orthorhombic Co$_4$PtNi (space group Pmm2, orthorhombic)
functional: optB88-vdW
magnetic moment per atom: 1.24 μ_B/atom

α-Sr$_2$CrO$_4$ (space group I4/mmm, tetragonal), spins parallel
functional: DFT (PBEsol)
magnetic moment per atom: 0.28 μ_B/atom

tetragonal Co$_5$Ir (space group P4/mmm, tetragonal), -1.5% biaxial strain in the (001) plane, other dimensions held
functional: DFT (PBEsol)
magnetic moment per atom: 1.23 μ_B/atom

rhombohedral CaBi$_3$Fe$_3$TiO$_{12}$ (space group R3, rhombohedral)
functional: r2SCAN meta-GGA
magnetic moment per atom: 0.75 μ_B/atom

orthorhombic Ni$_2$Cu$_3$ (space group Immm, orthorhombic), +2% biaxial strain in the (100) plane
functional: AM05
magnetic moment per atom: 0.05 μ_B/atom

monoclinic CaMnF$_6$ (space group C2/m, monoclinic)
functional: DFT (PBEsol)
magnetic moment per atom: 0.38 μ_B/atom

Sr3NiSb2O9 (space group P-3m1)
functional: HSE06 hybrid DFT
magnetic moment per atom: 0.13 μ_B/atom

hexagonal Mn$_3$Sn (space group P6$_3$/mmc, hexagonal)
functional: WC
magnetic moment per atom: 1.27 μ_B/atom

paramontroseite VO$_2$
functional: PBEsol+SOC
magnetic moment per atom: 0.33 μ_B/atom

rhombohedral Co$_2$Cu$_5$ (space group R$\bar{3}$m, rhombohedral)
functional: r2SCAN meta-GGA
magnetic moment per atom: 0.51 μ_B/atom

MnPt9Au2 (space group P4/mmm), -0.75% biaxial strain in the (100) plane
functional: r2SCAN meta-GGA
remark: doubtful: the run may have ended in a false, metastable or unconverged electronic or spin state
magnetic moment per atom: 0.06 μ_B/atom

orthorhombic Na$_2$CoS$_2$ (space group Ibam, orthorhombic)
functional: HISS
remark: doubtful: it relaxed to a cell whose proportions differ from the given one's by over 8%
magnetic moment per atom: 0.60 μ_B/atom

tetragonal Mn$_4$NiGa$_5$ (space group P4/mmm, tetragonal)
functional: WC
magnetic moment per atom: 0.99 μ_B/atom

hexagonal MnMoIr$_6$ (space group P$\bar{6}$m2, hexagonal), spins 120° spiral
functional: DFT (PBEsol)
magnetic moment per atom: 0.00 μ_B/atom

Y2Co4Si3P (space group P4mm), +2% uniaxial strain along [110], other dimensions held
functional: DFT (PBEsol)
magnetic moment per atom: 0.08 μ_B/atom

triclinic C$_{12}$H$_{14}$MnN$_4$O$_{14}$ (space group P$\bar{1}$, triclinic), at 1.5 GPa
functional: LDA+U
magnetic moment per atom: 0.11 μ_B/atom

tetragonal Sr$_2$CrTaO$_6$ (space group P4/mbm, tetragonal), spins ferromagnetic
functional: r2SCAN meta-GGA
magnetic moment per atom: 0.30 μ_B/atom

cubic Fe$_3$Ge (space group Pm$\bar{3}$m, cubic), +3% biaxial strain in the (001) plane, other dimensions held
functional: DFT (PBEsol)
magnetic moment per atom: 1.60 μ_B/atom
measured: unstrained Fe3Ge (cubic, Pm-3m): saturation moment per atom = 1.65 μB

cubic Sr$_2$LuFeO$_6$ (space group Fm$\bar{3}$m, cubic), +2% biaxial strain in the (001) plane
functional: HSE06 hybrid DFT
remark: not the ground state
magnetic moment per atom: 0.30 μ_B/atom

VPtSe₃Te (space group No. 8), biaxial ε∥ = +1%, (100) plane
functional: r2SCAN+D3(BJ)
magnetic moment per atom: 0.17 μ_B/atom

orthorhombic VCo$_2$ (space group Immm, orthorhombic), on the lattice of VPt2
functional: DFT-LDA
remark: doubtful
magnetic moment per atom: 0.58 μ_B/atom

TaMoCo3Cu (space group R3m)
functional: r2SCAN meta-GGA
magnetic moment per atom: 1.11 μ_B/atom

trigonal KCoAu$_3$C$_6$N$_6$ (space group P312, trigonal)
functional: DFT-LDA
remark: doubtful: the run may have ended in a false, metastable or unconverged electronic or spin state
magnetic moment per atom: 0.06 μ_B/atom

hexagonal MnPtGe (space group P6$_3$/mmc, hexagonal)
functional: WC
magnetic moment per atom: 1.13 μ_B/atom
measured: MnPtGe (P-62c): saturation moment per atom = 1.1 μB (powder, 1.8 K, SQUID magnetometry)

CuMnGaS3 (space group P1), spins 90° spiral
functional: WC
magnetic moment per atom: 0.00 μ_B/atom

orthorhombic SrCuO$_2$ (space group Cmcm, orthorhombic), +1% uniaxial strain along [010]
functional: HSE06 hybrid DFT
magnetic moment per atom: 0.25 μ_B/atom

tetragonal Co$_2$CuAl (space group P4/mmm, tetragonal)
functional: LDA+SOC
magnetic moment per atom: 0.43 μ_B/atom

tetragonal PbCoS$_2$ (space group P4/nmm, tetragonal)
functional: r2SCAN meta-GGA
magnetic moment per atom: 0.42 μ_B/atom

ScTiTa2O8 (space group P2)
functional: HSE06 hybrid DFT
magnetic moment per atom: 0.08 μ_B/atom

cubic CsCoO$_2$ (space group Fd$\bar{3}$m, cubic)
functional: r2SCAN+rVV10
magnetic moment per atom: 1.00 μ_B/atom

orthorhombic Co$_3$Ga (space group Cmcm, orthorhombic), on the lattice of Co3Si
functional: DFT (PBEsol)
magnetic moment per atom: 0.78 μ_B/atom

tetragonal Mn$_2$FePtNi$_2$ (space group P4mm, tetragonal)
functional: mBEEF
magnetic moment per atom: 2.11 μ_B/atom